Computed values

strontium zirconium hafnium oxide Sr2ZrHfO6 in Amm2; vdW-DF (remark: doubtful: it includes the strain energy of another functional's geometry); heat of formation -3.69 eV atom⁻¹
rocksalt GaN; PET-OMat-S (machine-learned potential) (remark: doubtful: it includes the strain energy of another functional's geometry); heat of formation -0.04 eV atom⁻¹ [experimental value: GaN (P63mc): formation enthalpy -130 kJ/mol, or -0.67 eV per atom (a quantity whose measured values have been debated)]
yavapaiite-type BaGeP2O8 in C2/m; PBEsol; heat of formation -2.46 eV atom⁻¹
TaWP2Cl2 in P-6m2; PBE+D3(BJ); heat of formation -0.06 eV atom⁻¹
Y-Mn-Ni compound Y3MnNi5 in R-3; PBE; heat of formation -0.29 eV atom⁻¹
gadolinium yttrium manganese selenide GdYMnSe4 in P21; PBE+U; heat of formation -1.71 eV atom⁻¹
BaTiO2S in Pm; PBE; heat of formation -2.52 eV atom⁻¹
praseodymium nickel titanium oxide Pr2NiTiO6 in Fm-3m; PBEsol; heat of formation -2.72 eV atom⁻¹
hafnium zirconium nitride Hf5ZrN6 in C2/m; MACE-MPA-0 (machine-learned potential); heat of formation -1.81 eV atom⁻¹
Cu-Ni-Ag compound Cu2NiAg in R3m; PBEsol; heat of formation 0.14 eV atom⁻¹
In2Ga2NSb3 in R3m; revPBE; heat of formation 0.04 eV atom⁻¹
Co-Cu-Al compound CoCuAl2 in P4/mmm; PBEsol; heat of formation -0.41 eV atom⁻¹
tetragonal perovskite SrSnO3; SevenNet-0+D3(BJ) (machine-learned potential); heat of formation -2.39 eV atom⁻¹
lead magnesium oxide Pb3MgO4 in P4/mmm; rVV10; heat of formation -1.44 eV atom⁻¹
HfSiGe2 in R3m; PBEsol; heat of formation 0.35 eV atom⁻¹
lithium tantalum vanadium nitride Li2TaVN4 in C2/m; MACE-MPA-0 (machine-learned potential); heat of formation -0.90 eV atom⁻¹
CdZnAsBr in R3m; PBE+D3(BJ); heat of formation -0.27 eV atom⁻¹
hafnium platinum selenide HfPtSe4 in P2/m; PBE (remark: doubtful: it includes the strain energy of another functional's geometry); heat of formation -0.79 eV atom⁻¹
platinum zinc tin antimonide Pt3Zn3SnSb in Pmm2; LDA (remark: doubtful: it includes the strain energy of another functional's geometry); heat of formation -0.17 eV atom⁻¹
B20 CrSi; PBE; heat of formation -0.28 eV atom⁻¹ [experimental value: formation enthalpy -12.7 kcal/mol, or -0.275 eV/atom (298 K)]
GeBi3SbS7 in P3m1; r2SCAN (remark: doubtful: it includes the strain energy of another functional's geometry); heat of formation -0.32 eV atom⁻¹
Pt-Ag compound PtAg4 in Immm; PBE (remark: doubtful: it includes the strain energy of another functional's geometry); heat of formation 0.03 eV atom⁻¹
β-quartz SiO2; TPSS (remark: doubtful: it includes the strain energy of another functional's geometry); heat of formation -2.88 eV atom⁻¹ [experimental value: SiO2 (α-quartz, P3121): formation enthalpy -911 kJ/mol (298 K)]
GeBiSb3Te7 in P3m1; LDA; heat of formation -0.13 eV atom⁻¹